Relaxed structures from a DFT study of interstitial As in Ga2O3 (C2/m)

They can include metastable forms and reference structures, such as a clean host or a free molecule. Learned potentials proposed many of the starting structures, and made any amorphous part.

A periodic cell (AsGa32O48, charge +1), relaxed in r2SCAN with forces of up to 0.42 eV/Å left:
81
Lattice="7.5168 1.5199 -5.6385 -6.1282 7.5993 -0.0024 4.7396 7.5993 5.6432" pbc="T T T"
O 3.411 6.101 -5.299
Ga 5.243 3.049 -4.635
Ga 5.274 6.085 -4.6
O 7.13 3.034 -4.329
O 1.072 7.602 -4.294
Ga 2.037 9.135 -4.082
Ga 2.083 6.09 -3.994
O 4.908 1.512 -3.519
O 4.895 4.571 -3.466
O 4.957 7.663 -3.484
As 3.832 10.624 -2.875
O 2.586 3.052 -2.224
O 2.574 6.096 -2.225
O 8.712 7.58 -2.22
O 2.489 9.128 -2.191
O 2.512 12.144 -2.2
Ga -0.674 9.104 -1.795
Ga 5.438 4.59 -1.734
Ga -0.664 6.078 -1.701
Ga 5.398 7.61 -1.693
O 0.275 10.647 -1.461
O 0.31 4.565 -1.372
O 6.429 6.1 -1.424
O 0.327 7.603 -1.444
O 6.434 9.098 -1.345
O 6.416 12.163 -1.336
Ga 5.456 10.624 -1.214
Ga 2.215 1.511 -1.112
Ga 2.212 4.568 -1.088
Ga 8.343 9.109 -1.074
Ga 8.322 6.113 -1.017
Ga 2.209 7.566 -1.005
Ga 2.025 10.631 -0.768
O -2.015 9.101 -0.535
O 4.12 4.6 -0.425
O -2.026 6.035 -0.431
O 4.078 7.629 -0.362
O 10.198 9.122 -0.392
O 4.076 13.661 -0.37
O 3.985 10.641 -0.061
O 2.064 3.056 0.296
O 2.066 6.045 0.339
O -4.078 7.572 0.285
O 8.148 7.602 0.331
O 8.118 10.643 0.334
O 1.968 9.085 0.398
O 1.993 12.217 0.371
Ga -2.084 7.518 0.81
Ga -2.08 10.71 0.806
Ga 3.926 6.091 1.036
Ga 3.911 15.195 0.993
Ga 3.849 9.138 1.188
O -0.206 10.693 1.219
Ga 3.887 12.161 1.159
O 5.811 6.118 1.343
O -0.225 7.505 1.25
O -0.316 4.535 1.36
O 5.794 9.159 1.384
O 5.811 12.17 1.398
Ga 0.656 3.002 1.56
Ga 6.803 7.643 1.622
Ga 0.745 6.014 1.651
Ga 0.565 9.094 1.694
Ga 6.826 10.659 1.678
Ga 0.673 12.219 1.691
O -2.054 9.121 1.901
O 3.605 4.5 2.148
O 3.53 7.578 2.218
O 3.533 13.708 2.197
O 3.459 10.66 2.34
O 1.117 9.117 3.426
O 1.135 12.16 3.441
O 1.149 15.184 3.385
Ga -2.12 12.144 3.945
Ga 4.039 7.595 3.98
Ga 4.041 10.643 4.054
O -1.123 13.66 4.238
O 5.041 9.114 4.266
Ga 0.808 10.641 4.588
Ga 0.779 13.681 4.559
O 2.667 10.647 5.297

A periodic cell (AsGa32O48, atomic moments summing to 0.7 μB), relaxed in r2SCAN with forces of up to 0.17 eV/Å left:
81
Lattice="7.5168 1.5199 -5.6385 -6.1282 7.5993 -0.0024 4.7396 7.5993 5.6432" pbc="T T T"
O 3.382 6.113 -5.25
Ga 5.282 3.087 -4.603
Ga 5.275 6.09 -4.585
O 7.19 3.069 -4.283
O 1.069 7.614 -4.16
Ga 8.214 4.573 -3.994
Ga 2.057 9.156 -3.965
Ga 2.178 6.17 -3.858
O 4.883 1.584 -3.49
O 4.887 7.613 -3.457
O 4.88 4.58 -3.441
O 2.642 12.152 -2.267
O 8.674 7.61 -2.221
O 2.576 9.136 -2.203
O 2.632 3.03 -2.133
O 2.643 6.129 -2.113
Ga 5.371 10.52 -1.758
Ga 5.435 4.54 -1.681
Ga 5.359 7.559 -1.688
Ga -0.762 9.082 -1.729
Ga -0.678 6.119 -1.567
O 6.397 6.088 -1.509
O 0.247 10.585 -1.503
O 6.367 9.055 -1.362
O 0.346 4.59 -1.331
O 0.309 7.634 -1.315
Ga 8.316 6.072 -1.107
Ga 8.269 9.104 -1.052
Ga 2.127 10.65 -1.082
Ga 2.191 1.516 -1.015
Ga 2.241 4.573 -1.016
Ga 2.194 7.639 -1
O 6.098 12.07 -1.049
O 4.157 13.812 -0.451
O 4.117 4.561 -0.356
O -2.106 6.054 -0.37
O -2.051 9.074 -0.378
O 10.156 9.209 -0.38
O 4.065 10.526 -0.392
O 4.082 7.606 -0.33
O 1.712 12.166 0.034
O 8.143 7.604 0.314
O 2.05 3.052 0.368
O 2.036 6.067 0.382
O -4.114 7.623 0.383
O 2.008 9.114 0.35
O 8.122 10.645 0.359
Ga 4.555 12.19 0.418
Ga 3.921 6.069 1.034
Ga -2.219 7.584 1.01
Ga 3.922 9.058 1.048
Ga -2.206 10.634 1.006
Ga 3.93 15.28 0.974
O -0.326 4.556 1.34
O 5.817 6.125 1.341
O -0.323 10.6 1.303
O -0.324 7.575 1.37
O 5.836 9.154 1.418
Ga 0.677 9.104 1.649
Ga 0.615 12.156 1.62
O 6.008 12.188 1.591
Ga 0.682 6.067 1.656
Ga 6.846 7.611 1.661
Ga 6.922 10.606 1.76
O -2.565 9.11 2.144
As 3.004 12.185 2.134
O 3.638 4.548 2.19
O 3.538 7.541 2.201
O 3.34 10.206 2.433
O 3.391 14.124 2.394
O 0.915 9.15 3.467
O 0.342 12.116 3.539
O 1.071 15.195 3.458
Ga -1.807 12.249 3.864
Ga 3.977 7.716 3.956
Ga 4.038 10.677 4.087
O 5.042 9.171 4.338
O -1.196 13.86 4.466
Ga 0.709 13.723 4.649
Ga 0.661 10.612 4.693
O 2.609 10.689 5.286
